First-principles data

Ti2ZrHfO8 (No. 21), -1.5% uniaxial strain along [010]; mBJ (remark: doubtful); me*: 1.09 m_e
Ag3Cd (No. 139); DFT-LDA; density of states N(E) averaged over approximately EF ± 0.2 eV: 0.262 states/eV per atom; mean Fermi velocity ⟨vF⟩: 14.00 10⁵ m/s
GeS2, sheet, +1.6% biaxial strain in its plane; SCAN; total energy per atom referenced to zero strain: 3.139 meV atom⁻¹; avg. in-plane σ2D (tension > 0): 1.210 N/m
Ga2In2Sb3P (No. 160), +4.5% uniaxial strain along [11-20], other dimensions held; DFT (PBE); mean nearest-neighbour (NN) spacing: 2.652 Å; shortest In–neighbor distance in the first coordination shell: 2.687 Å; largest In–ligand distance in the first coordination shell: 2.913 Å
HoIr2Sn2 (I4/mmm), on the lattice of HoFe2Sn2; DFT (PBEsol); density of states N(E) averaged over approximately EF ± 0.2 eV: 1.189 states/eV per atom; spin polarization near the Fermi level: -58.95 %; maximum spin magnetic moment on a single atom: 3.476 μ_B
W4S7Se (P3m1), +2.4% biaxial strain in the (0001) plane; PBE+D3(BJ) (remark: doubtful); mean clamped-ion dielectric constant: 12.18
BiLiS2 (No. 123); CHGNet 0.3.0 (machine-learned potential); atomic volume: 22.1 Å^3/atom
GaFe2 (No. 65), at 6 GPa; DFT (PBEsol); density of states N(E) averaged over approximately EF ± 0.4 eV: 0.886 states/eV per atom; maximum spin magnetic moment on a single atom: 1.854 μ_B
AlNiLa2O6 (No. 123), at 5 GPa; DFT (PBE) (remark: doubtful); density of states N(E) averaged over approximately EF ± 0.2 eV: 0.104 states/eV per atom; spin polarization near the Fermi level: 2.39 %
V2FeCuO7 (No. 5), +2.4% biaxial strain in the (010) plane, other dimensions held; DFT (PBEsol); density of states N(E) averaged over approximately EF ± 0.4 eV: 0.458 states/eV per atom; spin polarization near the Fermi level: -61.80 %; maximum spin magnetic moment on a single atom: 3.817 μ_B; total energy per atom referenced to zero strain: 9.858 meV atom⁻¹; mean biaxial stress (tension positive): 5.846 GPa
wurtzite indium arsenide (No. 186); DFT (PBEsol); atomic volume: 28.8 Å^3/atom [measured: InAs (F-43m): volume 27.79 Å³/atom (diffraction)]
TaV2ZrSi8 (No. 21); r2SCAN meta-GGA; formation energy per atom: -0.38 eV per atom
WMoO4 (P-6m2); PBE+D3(BJ); bulk modulus: 106 GPa
cristobalite-type germanium dioxide (No. 92); r2SCAN meta-GGA; calculated energy band gap: 3.88 eV [measured: GeO2 (rutile, P42/mnm): optical gap 5.35 eV (direct-allowed transition)]
ordered Mg0.5Zn0.5O (No. 65), -1.6% biaxial strain in the (001) plane; vdW-DF-cx+U; total energy per atom referenced to zero strain: 2.555 meV atom⁻¹; mean biaxial stress (tension positive): -1.857 GPa
AuSn (No. 194); MACE-MPA-0 (machine-learned potential); formation energy per atom: -0.07 eV per atom [measured: formation enthalpy -30.5 kJ/mol (at 273 K, by metal solution calorimetry)]
Pb4SnS5 (I4/mmm); PET-MAD-S 1.6 (machine-learned potential); formation energy per atom: -0.65 eV per atom
ordered W0.5Mo0.5S2, freestanding sheet, +0.5% biaxial strain in its plane; MACE-MPA-0+D3(BJ) (machine-learned potential); total energy per atom referenced to zero strain: 0.881 meV atom⁻¹; avg. in-plane σ2D (tension > 0): 0.964 N/m
Co2PBr (P-6m2), -1.5% biaxial strain in the (0001) plane, other dimensions held; DFT (PBE) (remark: without LO-TO splitting); top zone-centre optical mode: 419 cm⁻¹
In2Cu2AgNi (No. 187), at 4.5 GPa; DFT (PBE); relative volume variation: -3.914 %
VMoS4 (No. 187), -0.8% biaxial strain in the (0001) plane; PBE+D3(BJ); atomic volume: 16.6 Å^3/atom
Cs2AgCuO2 (C2/m); DFT (PBEsol); atomic volume: 27.2 Å^3/atom
L12 Ni3Pd; WC; density of states N(E) averaged over approximately EF ± 0.2 eV: 1.613 states/eV per atom; mean Fermi velocity ⟨vF⟩: 2.633 10⁵ m/s; spin polarization near the Fermi level: -75.94 %; maximum spin magnetic moment on a single atom: 0.733 μ_B
hafnium disulfide (No. 227); PET-OMat-S (machine-learned potential); lowest q = 0 optical phonon frequency ν_opt (minus sign if imaginary): 44.11 cm⁻¹
HfSnS2Se2 (C2); HSEsol; calculated direct band gap: 1.961 eV
bismuth telluride, freestanding sheet; optB88-vdW; E_vac − E_VBM: 5.66 eV
ordered SnS0.5Se0.5 (No. 166); DFT-LDA; formation energy per atom: -0.43 eV per atom
FeNi2O4 (Fd-3m), +0.5% biaxial strain in the (001) plane; WC (remark: doubtful); density of states N(E) averaged over approximately EF ± 0.4 eV: 0.764 states/eV per atom; total energy per atom referenced to zero strain: 0.168 meV atom⁻¹; mean biaxial stress (tension positive): 0.588 GPa
cesium hexabromostannate (No. 225), on the lattice of Cs2SnI6; r2SCAN+SOC; bulk modulus: 1 GPa
Ga4PAsSb2 (Cm); r2SCAN+rVV10; mh* (harmonic average over directions): 0.102 m_e
CuNiRh (No. 107); DFT (PBE); lattice parameter a: 2.650 Å; unit-cell parameter c: 10.68 Å; theoretical density: 9.977 g/cm³; mean nearest-neighbour (NN) spacing: 2.542 Å; shortest Rh–neighbor distance in the first coordination shell: 2.559 Å; largest Rh–ligand distance in the first coordination shell: 2.660 Å
yttrium dialuminide (No. 227), +0.5% biaxial strain in the (001) plane; DFT (PBEsol); theoretical density: 3.955 g/cm³; mean nearest-neighbour (NN) spacing: 2.921 Å; shortest Al–neighbor distance in the first coordination shell: 2.765 Å; largest Al–ligand distance in the first coordination shell: 2.774 Å; (001) out-of-plane strain: -0.192 % [measured: unstrained YAl2 (Fd-3m): density 3.933 g/cm³ (X-ray density)]